DFT results

| compound | symmetry | case | functional | remark | result | measured |
|---|---|---|---|---|---|---|
| otavite (cadmium(II) carbonate) | - | - | rev-vdW-DF2 | - | G (polycrystalline average) 34.3 GPa; polycrystalline elastic modulus E 92.3 GPa; Poisson coefficient ν in the isotropic approximation 0.345; single-crystal elastic constant C11 182 GPa; single-crystal elastic constant C12 94.0 GPa; single-crystal elastic constant C13 75.0 GPa | - |
| bismuth orthotantalate (BiTaO4) | No. 52 | - | optB88-vdW | - | volume per atom 14.1 Å3/atom | volume = 13.72 Å³/atom (diffraction) |
| B1 samarium(II) telluride | - | valence configuration includes 4f | PBE0 | - | single-crystal elastic constant C33 85.4 GPa; single-crystal elastic constant C44 16.1 GPa; single-crystal elastic constant C66 16.1 GPa | - |
| tetragonal LaC2 | I4/mmm | - | HSEsol | - | formation energy -0.20 eV atom⁻¹ | formation enthalpy = -17 kcal/mol (298 K) |
| indium trihydroxide (In(OH)3) | No. 148 | using the r²SCAN-relaxed structure | PBE0 | - | calculated min. direct gap 5.49 eV | In(OH)3 (Im-3): band gap = 5.17 eV |
| filled skutterudite LaRu4Sb12 | - | - | DFT-HSE06 | - | single-crystal elastic constant C33 222 GPa; single-crystal elastic constant C44 46.5 GPa; single-crystal elastic constant C66 46.5 GPa | - |
| CdCl2-type CoCl2 | R-3m | - | vdW-DF2 | - | volume per atom 22.6 Å3/atom | volume = 21.09 Å³/atom (diffraction) |
| NiB | Cmcm | - | r2SCAN+D4 | - | volume per atom 7.8 Å3/atom | volume = 8.02 Å³/atom (diffraction) |
| cubic Laves phase NbCr2 | - | - | DFT-HSE06 | - | formation energy 0.70 eV atom⁻¹ | formation enthalpy = -5 kcal/mol (298 K) |
| dipotassium sulfide (K2S) | No. 225 | geometry: r2SCAN-rVV10 | r2SCAN0 | - | calculated min. direct gap 4.43 eV | - |
| K3B6O10Cl | R3m | on the r2SCAN structure | QSGW | - | calculated min. direct gap 10.26 eV | - |
| barium manganese tetrafluoride (BaMnF4) | No. 36 | - | r2SCAN+rVV10 | - | cell length a 4.250 angstrom; b lattice parameter 14.881 angstrom; lattice constant c 5.883 angstrom | a = 4.219, b = 15.098, c = 6.001 Å (245 K, diffraction, on the paper's own axes) |
| Cs2AgVS4 | No. 70 | - | revTPSS | - | cell length a 5.797 angstrom; b lattice parameter 14.226 angstrom; lattice constant c 24.630 angstrom | a = 5.846, b = 13.943, c = 24.241 Å (diffraction, on the paper's own axes) |
| tetragonal tungsten silicide | No. 139 | - | optB86b-vdW | - | G (polycrystalline average) 191 GPa; polycrystalline elastic modulus E 445 GPa; Poisson coefficient ν in the isotropic approximation 0.164; single-crystal elastic constant C11 425 GPa; single-crystal elastic constant C12 118 GPa; single-crystal elastic constant C13 93.9 GPa | shear modulus = 204 GPa, Young's modulus = 467.9 GPa, Poisson's ratio = 0.15 (single crystal, ultrasonic pulse echo at room temperature), C11 = 442.8 GPa, C12 = 121.7 GPa, C13 = 81 GPa |
| orthorhombic perovskite samarium ferrite | - | - | r2SCAN+U | 4f moments left out | spin moment per Fe atom 3.93 μB | ordered moment = 3.692 μB (single crystal, for Fe, single-crystal neutron diffraction at 300 K) |
| ZnSO4·7H2O | P212121 | - | revTPSS | - | cell length a 6.808 angstrom; b lattice parameter 11.989 angstrom; lattice constant c 12.235 angstrom | - |